{"compound": "AgIn10Se16 (silver indium selenide)", "space_group": "P-4m2, no. 115", "system": "non-spin-polarized", "method": "r2SCAN+rVV10", "V/N [Å³/atom]": 26.4}
{"compound": "Ag2MgI4 (silver magnesium iodide)", "space_group": "I-4, no. 82", "method": "r2SCAN+rVV10", "V/N [Å³/atom]": 36.0}
{"compound": "D022 TaPd3", "space_group": "I4/mmm, no. 139", "measured": "volume = 15.01 Å³/atom (diffraction)", "method": "r2SCAN", "V/N [Å³/atom]": 15.2}
{"compound": "Ba2CuSi3 (barium copper silicide)", "space_group": "P6/mmm, no. 191", "method": "r2SCAN+rVV10", "V/N [Å³/atom]": 24.9}
{"compound": "Ba5Ta4O15 (barium tantalum oxide)", "space_group": "R-3m, no. 166", "measured": "Ba5Ta4O15 (P-3m1): volume = 14.29 Å³/atom (298 K, diffraction)", "method": "HSE06", "V/N [Å³/atom]": 14.9}
{"compound": "LaZrGe2", "space_group": "P21/m", "method": "r2SCAN+rVV10", "V/N [Å³/atom]": 22.4}
{"compound": "Mo4Sb2O17", "space_group": "P-1, no. 2", "method": "r2SCAN", "V/N [Å³/atom]": 12.3}
{"compound": "Tl2TiO5 (thallium titanium oxide)", "space_group": "C2/m, no. 12", "method": "HSE06", "V/N [Å³/atom]": 12.8}
{"compound": "ZrSiSb", "space_group": "P4/nmm, no. 129", "method": "r2SCAN", "V/N [Å³/atom]": 20.4}
{"compound": "Lu2Zr11C12", "space_group": "P-3", "method": "r2SCAN", "V/N [Å³/atom]": 13.8}
{"compound": "CaSnAs (calcium tin arsenide)", "space_group": "P4/nmm, no. 129", "method": "PBEsol", "V/N [Å³/atom]": 26.3}
{"compound": "YB3O6 (yttrium metaborate)", "space_group": "Pbcn, no. 60", "method": "r2SCAN", "V/N [Å³/atom]": 9.7}
{"compound": "Gd16MnSi7O40", "space_group": "P1, no. 1", "method": "r2SCAN", "V/N [Å³/atom]": 13.0}
{"compound": "CaHg2O2 (calcium mercury oxide)", "space_group": "Cmc21, no. 36", "method": "r2SCAN", "V/N [Å³/atom]": 18.8}
{"compound": "Pb3Sn7O20", "space_group": "Cmmm", "method": "r2SCAN", "V/N [Å³/atom]": 12.7}
{"compound": "Tc3As (technetium arsenide)", "space_group": "C2/m, no. 12", "method": "PBEsol", "V/N [Å³/atom]": 13.9}
{"compound": "ordered Ba0.75Sr0.25Te0.5Se0.5", "space_group": "R-3m, no. 166", "method": "r2SCAN+rVV10", "V/N [Å³/atom]": 37.9}
{"compound": "Zr5Sb3O", "space_group": "P63/mcm, no. 193", "method": "r2SCAN", "V/N [Å³/atom]": 19.6}
{"compound": "Li2Ru4Ga2Al3 intermetallic", "space_group": "I4/mmm, no. 139", "method": "r2SCAN+rVV10", "V/N [Å³/atom]": 13.8}
{"compound": "MnP-type FeP", "space_group": "Pnma", "measured": "volume = 11.80 Å³/atom (diffraction)", "method": "r2SCAN", "V/N [Å³/atom]": 11.3}
{"compound": "W2Si (tungsten silicide)", "space_group": "I4/mcm, no. 140", "method": "r2SCAN", "V/N [Å³/atom]": 14.4}
{"compound": "TaIr4Ge (tantalum iridium germanide)", "space_group": "P21/m, no. 11", "method": "r2SCAN", "V/N [Å³/atom]": 14.9}
{"compound": "NbPtAl intermetallic", "space_group": "Cmcm, no. 63", "method": "r2SCAN", "V/N [Å³/atom]": 15.7}
{"compound": "IrMo2O6 (iridium molybdenum oxide)", "space_group": "P42/mnm, no. 136", "method": "r2SCAN", "V/N [Å³/atom]": 10.9}